First-principles data

With r²SCAN, we obtain for chromium diboride (R3̄m, rhombohedral) a shear modulus of 213 GPa and an elastic modulus of 492 GPa. Experiment gives CrB2 (P6/mmm) a shear modulus of 175 GPa (single crystal, 300 K, rectangular parallelepiped resonance) and a Young's modulus of 540 GPa.
Calculations on Sr₅La₃Ga₂V₆O₂₄ (Cm, monoclinic) with GGA-PBEsol yield a mass density of 6.16 g/cm^3, an energy above the convex hull of competing phases of 27 meV atom⁻¹ and a total density of states (TDOS) at EF of 0.32 per eV per atom.
With r²SCAN, we obtain for a La₂MgGeO₆(112̄) slab (P2₁/c, monoclinic) a surface energy per unit area of 1.27 J m⁻².
With r²SCAN+U+rVV10, we obtain for silica (R3̄m, rhombohedral) a mass density of 2.30 g/cm^3. Experimentally, SiO2 (α-tridymite) has a density of 2.26 g/cm³.